Simulation summary

Within r2SCAN+U, trigonal FeCrSeO6 (space group P312) is found to have a mean atomic volume of 10 Å^3/atom.
In experiments on CrTe (P63/mmc), the ordered moment is 2.45 μB (NiAs type, for Cr) and the saturation magnetisation is 0.302 T (298 K). NiAs-type CrTe was studied in GGA-PBE, where its maximum local moment m_max equals 3.65 μB, its magnetization equals 0.97 T, its abs(P(E_F)) equals 38 % and its magnetic energy difference ΔE = E_other − E_FM (lowest-energy other order) equals 9 meV per magnetic atom.
monoclinic Li2PtO2 (space group C2/m) was studied in r²SCAN, where its formation energy equals -1.4 eV per atom.
Within r²SCAN, tetragonal UPt2In7 (space group I4/mmm) is found to have a density ρ of 10.31 g/cc, an E_compound − E_competing phases of -11 meV per atom, an E_coh of 3.86 eV per atom and a Fermi-level density of states of 0.30 per eV per atom.
V4MoP4 (space group I4/m) was studied in the learned potential PET-OMATPES, at its own relaxed structure and not DFT's, where its MLIP-relaxed volume equals 14.53 Å^3/atom, its formation energy ΔE_f with structures relaxed and evaluated by a machine-learned interatomic potential equals -0.766 eV per atom and its ML-potential decomposition energy (negative if stable, all structures relaxed with the same potential) equals 101 meV per atom.
monoclinic MnFeVO5 (space group C2/c) was studied in r2SCAN+U, where its density ρ equals 4.03 g/cc and its E_compound − E_competing phases equals 51 meV per atom.
As measured, ZrCl3 (phase not stated) has a density of 3 g/cm³ (291 K). Within r2SCAN+rVV10, hexagonal ZrCl3 (space group P63/mcm) is found to have a density ρ of 3.13 g/cc, an E_compound − E_competing phases of 9 meV per atom, an E_coh of 4.59 eV per atom and a Fermi-level density of states of 0.15 per eV per atom.
Within r²SCAN, Cs2InPaO5 (space group Imma) is found to have a formation energy of -2.5 eV per atom.
LiInMo3O8 (space group P3m1) was studied in G0W0 from r2SCAN, before the exciton, where its calculated E_g (G0W0, no excitonic correction) equals 2.69 eV.
rhombohedral La2Re7 (space group R-3m) was studied in r²SCAN, where its net spin moment equals 0.0 μ_B/atom.
rhombohedral Li3V5O8 (space group R-3m) was studied in r2SCAN+U, where its formation energy equals -2.4 eV per atom.
Experiment gives Ba2LaBiO6 (monoclinic double perovskite, C2/m) an optical gap of 1.77 eV (powder, diffuse reflectance). Within HSE, tetragonal Ba2LaBiO6 (space group I4/m) is found to have a calculated direct band gap of 3.96 eV, a density ρ of 7.07 g/cc and an E_compound − E_competing phases of -67 meV per atom.
Within HSE06+D3, FrLu2BiSe6 (space group Cm) is found to have a net spin moment of 0.0 μ_B/atom.
BaPd2Sn2 (space group P4/nmm) was studied in r²SCAN, where its mean atomic volume equals 25 Å^3/atom.
Tl2AcInTe4 (space group I-42m) was studied in HSE, where its calculated bandgap energy equals 0.9 eV.
monoclinic NbV3O6 (space group P21) was studied in r2SCAN+U, where its density ρ equals 5.26 g/cc and its E_compound − E_competing phases equals 34 meV per atom.
tetragonal YCo4B4 (space group P42/n) was studied in r²SCAN, where its density ρ equals 6.79 g/cc, its E_coh equals 5.75 eV per atom and its Fermi-level density of states equals 0.296 per eV per atom.
monoclinic AgMnFeO4 (space group P2/c) was studied in r2SCAN+U, where its density ρ equals 5.07 g/cc and its E_compound − E_competing phases equals 37 meV per atom.
Within r2SCAN+rVV10, monoclinic Ba2SiSe4 (space group P21/m) is found to have a mean atomic volume of 30 Å^3/atom.
Measurements on Cu2MnAl (Fm-3m) find a shear modulus of 50.9 GPa (300 K, Hill average of the elastic constants measured by Michelutti et al.) and a Young's modulus of 132.2 GPa (300 K, Hill average of the elastic constants measured by Michelutti et al.). Within r²SCAN, Cu2MnAl Heusler alloy (space group Fm-3m) is found to have a modulus of rigidity of 54 GPa and an elastic modulus (E) of 142 GPa.
Within r2SCAN+rVV10, tetragonal Ca2Bi (space group I4/mmm) is found to have a density ρ of 4.91 g/cc, an E_compound − E_competing phases of -6 meV per atom and an E_coh of 3.26 eV per atom.
Within r2SCAN+U, rhombohedral BaMn(TeO3)2 (space group R-3) is found to have a maximum local moment m_max of 4.34 μB, a magnetization of 0.00 T and a magnetic energy difference ΔE = E_other − E_FM (lowest-energy other order) of -1 meV per magnetic atom.
Within r²SCAN, tetragonal V3Mn2 (space group P4/nmm) is found to have a mean atomic volume of 13 Å^3/atom.
rhombohedral Li2Sr3Ni7 (space group R-3m) (no spin) was studied in r²SCAN, where its formation energy equals 0.1 eV per atom.